{"formula": "In2CrF5", "sg": "Cmcm, orthorhombic", "xc": "PBE+U", "unit-cell parameter a [Å]": 9.822, "unit-cell parameter b [Å]": 8.718, "lattice constant c [Å]": 7.703}
{"formula": "SbTe4", "sg": "P4/mcc, tetragonal", "xc": "DFT-LDA", "formation energy per atom [eV atom⁻¹]": 0.08}
{"formula": "Pb4SSeTe2", "sg": "C2/m, monoclinic", "case": "-0.75% strain applied along the [100] axis", "xc": "rev-vdW-DF2", "theoretical E_gap [eV]": 0.59}
{"formula": "Bi6TeSe5", "sg": "P3m1, trigonal", "case": "biaxially strained by +2% in the (0001) plane", "xc": "GFN1-xTB (tight binding)", "mean atomic volume [Å³ per atom]": 27.7}
{"formula": "4H-SiC", "sg": "P63mc", "case": "started as P63mc", "xc": "GGA-PBEsol", "remark": "doubtful: it includes the strain energy of another functional's geometry", "total energy with respect to the R3m structure [meV/atom]": -0.35}
{"formula": "Sc5GaN6", "sg": "C2/m", "xc": "vdW-DF", "remark": "doubtful: it includes the strain energy of another functional's geometry", "formation energy per atom [eV atom⁻¹]": -1.83}
{"formula": "GaAl5As6", "sg": "Cm", "case": "-1% uniaxial strain along [100]", "xc": "GGA-PBE", "strain energy [meV/atom]": 0.759, "uniaxial stress σ (positive in tension) [GPa]": -1.003}
{"formula": "Ba2HfTaO6", "sg": "P4/mmm, tetragonal", "case": "-1.2% strain applied along the [001] axis", "xc": "r²SCAN", "remark": "doubtful: the k-mesh, or the interpolation on it, may be too coarse", "electronic DOS in a window of about ±0.2 eV centered on the Fermi energy [states/eV per atom]": 0.201}
{"formula": "KLaHf2O6", "sg": "Amm2", "xc": "r²SCAN", "theoretical E_gap [eV]": 4.08}
{"formula": "TlSbO3", "sg": "R-3, rhombohedral", "xc": "LAK", "theoretical smallest direct gap [eV]": 3.226}
{"formula": "Sb2S3", "sg": "R-3m, rhombohedral", "case": "biaxially strained by +1.5% in the (0001) plane", "xc": "PBE+D3(BJ)", "strain energy [meV/atom]": 3.459, "mean in-plane normal stress in the tension-positive convention [GPa]": 1.564}
{"formula": "In4P2AsSb", "sg": "P-4m2, tetragonal", "case": "pressure: 2 GPa", "xc": "HSE", "theoretical smallest direct gap [eV]": 0.591}
{"formula": "ZnSiO3", "sg": "C2/m, monoclinic", "case": "biaxially strained by -0.8% in the (010) plane", "xc": "CHGNet 0.3.0 (machine-learned potential)", "mean atomic volume [Å³ per atom]": 9.7, "experimental value": "unstrained ZnSiO3 (C2/c): volume = 11.05 Å³/atom (diffraction)"}
{"formula": "CdHgS2", "sg": "P3m1, trigonal", "case": "-2% strain applied along the [11-20] axis", "xc": "HSE03", "theoretical smallest direct gap [eV]": 0.876}
{"formula": "Ba2PNbO6", "sg": "P4/mmm, tetragonal", "xc": "GGA-PBEsol", "theoretical E_gap [eV]": 0.00}
{"formula": "LaFeZn2", "sg": "P4/mmm, tetragonal", "xc": "RPBE", "remark": "not the ground state; doubtful", "electronic DOS in a window of about ±0.2 eV centered on the Fermi energy [states/eV per atom]": 1.049}
{"formula": "TaWSe4", "sg": "P-6m2, hexagonal", "case": "lattice parameters set to TaWS4 values", "xc": "GGA-PBEsol", "electronic DOS in a window of about ±0.2 eV centered on the Fermi energy [states/eV per atom]": 0.471}
{"formula": "Cd2SeTe", "sg": "Pmn21, orthorhombic", "case": "sheared by +4.5% between the [001] and [100] axes", "xc": "DFT-LDA", "remark": "doubtful: the gap is so narrow that the bands may be crossed or inverted", "theoretical E_gap [eV]": 0.12}
{"formula": "BaFe2S3", "sg": "Cmcm, orthorhombic", "xc": "PW91", "electronic DOS in a window of about ±0.4 eV centered on the Fermi energy [states/eV per atom]": 0.588}
{"formula": "TaCuAl2", "sg": "I4/mmm, tetragonal", "case": "lattice parameters set to TaTiAl2 values", "xc": "PET-OMAD-S (machine-learned potential)", "minimum optical phonon frequency ω_min at the Γ point (imaginary modes negative) [1/cm]": 46.35}
{"formula": "zinc-blende SiGe", "xc": "GGA-PBEsol", "theoretical smallest direct gap [eV]": 1.575}
{"formula": "NbMoN2", "sg": "P-3m1, trigonal", "case": "-2% strain applied along the [0001] axis", "xc": "PW91", "theoretical E_gap [eV]": 0.00}
{"formula": "SmFe2Al3", "sg": "Pbcm, orthorhombic", "xc": "GGA-PBE", "mean atomic volume [Å³ per atom]": 16.8}
{"formula": "Sc5InAlN7", "sg": "Cm, monoclinic", "case": "biaxially strained by -1.6% in the (001) plane", "xc": "GGA-PBEsol", "directionally averaged hole effective mass (harmonic mean) [mₑ]": 0.544, "strain energy [meV/atom]": 8.778, "mean in-plane normal stress in the tension-positive convention [GPa]": -7.924}